Calculated properties

Crystal  Symmetry  Case  Functional  Remark  Result  experiment
Ga2S2Se  Cc  -3% biaxial strain in the (001) plane  HSE06  without LO-TO splitting  highest optical phonon frequency at Γ 408 cm⁻¹  -
B1 CdSe  -  biaxially strained by -1% in the (001) plane  r²SCAN+D3(BJ)  -  cell volume per atom 22 Å3/atom  unstrained CdSe (P63mc): volume 28.05 Å³/atom (diffraction)
ScRhTe  F$\bar{4}$3m  -  rev-vdW-DF2  without LO-TO splitting  highest optical phonon frequency at Γ 212 cm⁻¹  -
Cd4ZnSe2Te3  R3m  -  PET-OMat-S (machine-learned potential)  -  formation energy per atom -0.5 eV per atom  -
Cu$_2$CdVS$_2$Se$_2$  Fmm2  -  HISS  -  total magnetic moment per atom 0.1 μ_B/atom  -
NbRhCo4  F-43m  -  PET-OMat-S (machine-learned potential)  without LO-TO splitting  highest optical phonon frequency at Γ 357 cm⁻¹  -
Al$_7$P$_4$Sb$_3$  R3m  -  vdW-DF-cx  -  calculated minimum direct band gap 0.487 eV  -
SrCaAu$_2$Ga$_2$  P$\bar{3}$m1  -  PBEsol  -  lowest zone-center optical phonon frequency (negative if imaginary) 57.37 cm⁻¹  -
CaLa$_2$Ga$_3$  P4/mmm  uniaxial strain ∥ [001]: -2.4%  PBEsol  without LO-TO splitting  highest optical phonon frequency at Γ 183 cm⁻¹  -
α-ZrSi  Pnma  -  PBEsol+SOC  doubtful: it includes the strain energy of another functional's geometry  formation energy per atom -1.0 eV per atom  formation enthalpy -37 kcal/mol (FeB type, 298 K)
Cd$_2$OS  Cm  -  r²SCAN+D3(BJ)-ATM  -  cell volume per atom 20 Å3/atom  -
CsO  Cmce  +0.75% uniaxial strain along [010]  r²SCAN  -  cell volume per atom 26 Å3/atom  unstrained CsO (Immm): volume 26.11 Å³/atom (diffraction)
V2GaC  R-3m  -  RPA@r²SCAN  -  energy relative to the R3m phase 50.75 meV/atom  -
TiRu$_2$Sn  Fm$\bar{3}$m  constrained to the ZrRu$_2$Sn lattice  optPBE-vdW  -  D(E) averaged from about 0.2 eV below to about 0.2 eV above E$_F$ 0.218 states/eV per atom; average Fermi velocity 1.733 10⁵ m/s  -
Ba$_4$SeTe$_3$  Cmmm  biaxially strained by +0.8% in the (001) plane  r²SCAN  -  maximum first-shell bond length around tellurium 3.576 Å; lattice strain perpendicular to the (001) planes -0.573 %  -
Ga$_3$Al$_2$N$_4$Sb  R3m  -  r²SCAN  -  lowest zone-center optical phonon frequency (negative if imaginary) 36.66 cm⁻¹  -